Calculated properties

## CdI2-type GeI2 (P-3m1), sheet, 1 layer
PBE0@PBE results
ionization potential: 6.65 eV

## Cr$_{3}$Fe (Fm$\bar{3}$m)
PBE results
remark: not the ground state
density of states within about 0.4 eV of the Fermi level: 1.287 states/eV per atom
spin polarisation near the Fermi level: 40.77 %
largest spin moment on one atom: 1.577 μB

## (100)-oriented LaCo$_{2}$B$_{2}$ surface (I4/mmm), 7.1 Å film
vdW-DF2 results
calculated band gap: 0.00 eV
experiment: bulk LaCo2B2 (I4/mmm): band gap = 0 eV (metallic, no gap)

## hexagonal close-packed Tl, In$_{Tl}$ defect, under -1% of biaxial strain in the (0001) plane, 1 in 36
PBE results
substitution energy: 0.04 eV

## ordered Cd$_{0.2}$Mg$_{0.8}$O (Cm)
PBE+D4 results
electron effective mass: 0.31 m_e

## ordered Hf$_{0.25}$Ti$_{0.75}$N (Cmmm)
r²SCAN results
volume: 10.1 Å³/atom

## NaMgBO3 (C2/c), Pb substituting for Na, 1 in 6
LAK results
net spin moment of the cell: 1 μB
largest spin moment on one atom: 0.290 μB

## Hf$_{2}$ZrTiS$_{2}$Se$_{6}$ (Cm)
r²SCAN+D3(BJ) results
formation energy: -1.57 eV/atom

## TaVC (P3m1)
PBEsol results
volume: 12.2 Å³/atom

## K$_{4}$CdAsP (R3m)
PBEsol results
longitudinal speed of sound in a polycrystal: 3.357 km/s
transverse speed of sound in a polycrystal: 1.831 km/s
elastic Debye temperature: 183.8 K

## YCo4B (P6/mmm), Hf substituting for Y (20-fold site), 1 in 6
r²SCAN results
remark: doubtful: it includes the strain energy of another functional's geometry
substitution energy: 0.10 eV

## (001)-oriented ScNbO$_{4}$ surface (I4$_{1}$/a), 8.0 Å film
PBE results
electron affinity: 4.26 eV

## CaSi, (001) film, about 10 Å thick, with Ba for the outermost Ca
PBEsol results
mean distance to the nearest neighbour: 2.736 Å
height between the outermost atoms: 8.979 Å
distance from a replaced site to the nearest atom of the rest of the film: 3.201 Å

## Ga$_{2}$ScAlP$_{4}$ (I2$_{1}$2$_{1}$2$_{1}$)
GFN1-xTB (tight binding) results
volume: 21.5 Å³/atom

## ordered InAs$_{0.2}$Sb$_{0.8}$ (R3m), Te$_{Sb}$ defect (site 3 of 4), 8.33% Te
AM05 results
density of states within about 0.4 eV of the Fermi level: 0.112 states/eV per atom

## (11$\bar{2}$0)-oriented Al$_{2}$CS surface (R3m), 6.9 Å film
HSEsol results
ionization potential: 5.38 eV